Computed values

When C8H6CrSe4 (P-1) is calculated with DFT-HSE06, the conduction-band effective mass is 1.40 m_e.
When CuNb$_{2}$Hf (P4/mmm, no. 123) (in the unit cell of HfZr$_{2}$Cu) is calculated with PBEsol+SOC, the electronic density of states near the Fermi level (within about 0.2 eV) is 1.170 states/eV per atom.
When La4CoPdN4 (Cmmm) is calculated with DFT (LDA), the net spin moment is 0.13 μ_B/atom.
When NiAgPd2In2 (P3m1) (on the lattice of NiAgCu2In2) is calculated with DFT-HSE06, the calculated band-gap energy is 0.00 eV.
We ran PET-MAD-S 1.6 (machine-learned potential) on BiScO$_{3}$ (Cc, no. 9) (at a pressure of 5 GPa) and found that its mean atomic volume is 13.1 Å³ per atom. When BiScO3 (C2) at ambient pressure is measured, the volume is 13.73 Å³/atom (diffraction).
When W$_{3}$MoS$_{7}$Te (P3m1, no. 156) is calculated with TM, the conduction-band effective mass is 0.43 m_e.
We ran r2SCAN+rVV10 on Ca2TiSnO6 (Fm-3m) and found that its heat of formation is -2.92 eV/atom.
When C$_{14}$H$_{4}$Br$_{10}$ (P$\bar{1}$, no. 2) (at a pressure of 3 GPa) is calculated with DD-RSH-CAM, the calculated minimum direct energy gap is 4.571 eV.